Simulation summary

When Mg2SiGeO6 in P1 (under uniaxial strain of +1.5% in the [001] direction, other dimensions fixed) is calculated with rigid-ion Morse (force field) (remark: doubtful: it relaxed to a cell whose proportions differ from the given one's by over 8%), the energy relative to the unstrained cell is 1.620 meV/atom and the uniaxial stress, positive in tension is 3.222 GPa. We ran PBEsol on AlMoCo10 in R-3 and found that its density of states within about 0.4 eV of the Fermi level is 1.286 states/eV per atom, its spin polarisation near the Fermi level is -33.58 % and its largest spin moment on one atom is 1.341 μB. When Fe3Sn4 in C2/m (at 3 GPa) is calculated with PBEsol, the density of states within about 0.4 eV of the Fermi level is 0.700 states/eV per atom and the largest spin moment on one atom is 2.029 μB. We ran PBEsol on Sr3SnTe4 in Pmm2 and found that its formation energy is -1.3 eV/atom. We ran PET-OMAD-S (machine-learned potential) on LiZnSeH in R-3m and found that its elastic constant C44 is 18.71 GPa, its Poisson's ratio (Hill average) is 0.273, its longitudinal speed of sound in a polycrystal is 3.871 km/s, its transverse speed of sound in a polycrystal is 2.164 km/s and its elastic Debye temperature is 286.7 K. When BaSrZn2Sn2 in P-3m1 ((0001) in-plane biaxial strain of -2.4%, no out-of-plane cell relaxation) is calculated with rMS-RPBEl, the density of states within about 0.2 eV of the Fermi level is 0.286 states/eV per atom. We ran rVV10 on GeCl3F3Si in C2/m (pressure: 4 GPa) and found that its volume is 19 Å³/atom. We ran r2SCAN on MgZrPt in P-62m (remark: without LO-TO splitting) and found that its highest zone-center phonon is 342 cm-1. When α-cristobalite GeO2 in P41212 (+2.4% shear strain between [100] and [001]) is calculated with PBEsol, the hole mass (harmonic mean over directions) is 2.708 m_e, the energy relative to the unstrained cell is 1.166 meV/atom and the shear stress is 1.046 GPa. We ran PET-OMat-S (machine-learned potential) on W3CoNi4 in P4/mmm and found that its bulk modulus is 224 GPa. When Al4N2AsSb in Pmm2 is calculated with HSE06, the density of states within about 0.2 eV of the Fermi level is 0.135 states/eV per atom. We ran PBEsol on MnGaSn in I4/mmm (ferromagnetic configuration) and found that its calculated band gap is 0.0 eV. We ran EV93 on Ge2O3 in R-3 and found that its calculated smallest direct gap is 3.652 eV. We ran r2SCAN on IrRh6In in P4/mmm (-1.5% uniaxial strain along [001]) and found that its mean transverse strain is 0.491 %. We ran MS2 on beryllium diphosphide in P2_1/c (pressure: 5 GPa) and found that its calculated smallest direct gap is 1.451 eV. When SrCaFeGeO6 in I-4m2 is calculated with TM, the magnetic moment is 0.4 μB/atom. When C20H10N2 in P-1 (pressure: 2 GPa) is calculated with RS-DDH, the calculated smallest direct gap is 1.929 eV. When FeGa2 in Fddd is calculated with HSE06, the calculated band gap is 0.7 eV. When chalcopyrite AISe is calculated with WC (remark: doubtful: it includes the strain energy of another functional's geometry), the formation energy is -0.4 eV/atom. Experimentally, it has a formation enthalpy of -241.8 kJ/mol. We ran MACE-MPA-0 (machine-learned potential) on FeCo2Al4 in I4/mmm and found that its volume is 13 Å³/atom. When Ta4FeP in P4/mcc (biaxially strained by +2.4% in the (001) plane) is calculated with HSE06, the density of states within about 0.4 eV of the Fermi level is 0.551 states/eV per atom. We ran r2SCAN on Au2ZnSiS3Se in Cm and found that its density is 6.125 g/cm³, its mean distance to the nearest neighbour is 2.234 Å, its lattice constant a is 8.353 Å, its lattice constant b is 7.477 Å, its lattice constant c is 6.982 Å and its β of the conventional cell is 124.5 °. We ran PET-OMat-S (machine-learned potential) on Ru3NiAl6 in Amm2 and found that its bulk modulus is 164 GPa. We ran HSE06 on Pd5PtC2 in C2 and found that its volume is 13 Å³/atom. We ran r2SCAN on A15 Zr3Au (biaxially strained by -2% in the (110) plane) and found that its volume is 20 Å³/atom. In experiments on unstrained Zr3Au (Pm-3n), the volume is 20.64 Å³/atom (diffraction). When TiMoCo3Ga3 in P-4m2 is calculated with r2SCAN, the volume is 13 Å³/atom. We ran r2SCAN-L on Gd2B3C2 in Cmmm and found that its density of states within about 0.2 eV of the Fermi level is 0.302 states/eV per atom, its spin polarisation near the Fermi level is 0.89 % and its largest spin moment on one atom is 6.773 μB. We ran PBEsol on Ni2Mo3O8 in P63mc (+2% biaxial strain in the (0001) plane) (remark: doubtful: this method may have relaxed the cell to another structure than the given one) and found that its magnetic moment is 0.3 μB/atom. When aluminum orthoarsenate in C222_1 is calculated with r2SCAN, the calculated smallest direct gap is 4.866 eV. When L10 NiPt (+1.5% [001]/[100] shear strain) is calculated with PBEsol+DMFT, the largest lasting moment of a d shell in the paramagnet is 0.323 μB, the largest instantaneous moment of a d shell is 1.065 μB and the mass enhancement of the quasiparticles is 1.638. When Co2FeAl in Fm-3m (biaxially strained by +1.6% in the (110) plane) is calculated with PBEsol, the orbital moment of the most magnetic element is 0.051 μB, the energy relative to the unstrained cell is 7.077 meV/atom and the mean in-plane stress, positive in tension is 6.337 GPa. We ran HSE06 on CaZrWO6 in P312 and found that its calculated smallest direct gap is 5.168 eV.